Ta3Bi2Cs3O12 (space group R-3m) was studied in DFT (r2SCAN), where its formation energy equals -2.42 eV per atom. The (001) facet of LiKSiAs2 (space group Fddd) was studied in DFT (r2SCAN) (remark: may be polar), where its surface energy equals 0.71 J/m². Within rev-vdW-DF2, Cs2Rb2PdTe2Cl2 (space group Pbam) is found to have a volume of 34.6 Å³ per atom. Within r2SCAN+rVV10, GdSAt (space group Pmmn) is found to have a bulk modulus of 21 GPa. Within r2SCAN, at 300 K with vibrations, NbCuSi (space group P4/nmm) is found to have a volume at 300 K with vibrations by r2SCAN of 14.06 Å³ per atom. Experiment gives Mn3(AsO4)2 (P21/c) a volume of 13.01 Å³/atom (293 K, diffraction). manganese(II) arsenate (space group P21/c) was studied in r2SCAN+U, where its volume equals 13.2 Å³ per atom. Hf2GeTe2 (space group R-3m) was studied in DFT (r2SCAN), where its density equals 8.57 g/cm³, its energy above competing phases equals 10 meV/atom, its cohesive energy equals 5.10 eV/atom and its states at Fermi level equals 0.25 per eV per atom. Within HSEsol, Al3Si2C2N3 (space group R3m) is found to have a calculated band gap of 3.89 eV. sodium orthotantalate (space group Pnma) was studied in r2SCAN+rVV10, where its calculated least direct gap equals 4.75 eV. Within DFT (r2SCAN), HfSc2O5 (space group P-1) is found to have a density of 6.24 g/cm³, an energy above competing phases of 26 meV/atom and a cohesive energy of 7.39 eV/atom. Cu3Li (space group Pmmn) was studied in DFT (r2SCAN), where its shear modulus equals 40 GPa and its Young's modulus equals 106 GPa. Pd4Pt5Bi (space group I4/mmm) was studied in r2SCAN+rVV10, where its volume equals 15.8 Å³ per atom. MoSb12As11Te35I (space group Pm) was studied in r2SCAN+rVV10 (remark: the magnetic order is undecided), where its magnetic moment equals 0.05 μB per atom. Ta2TiSi2B4 (space group Immm) was studied in DFT (r2SCAN), where its density equals 8.90 g/cm³, its energy above competing phases equals 48 meV/atom, its cohesive energy equals 6.81 eV/atom and its states at Fermi level equals 0.14 per eV per atom. TaLiO2 (space group P63/mmc) was studied in HSEsol, where its magnetic moment equals 0.00 μB per atom. Os3Ti2Si (space group Cmmm) was studied in DFT (PBEsol), where its volume equals 13.7 Å³ per atom.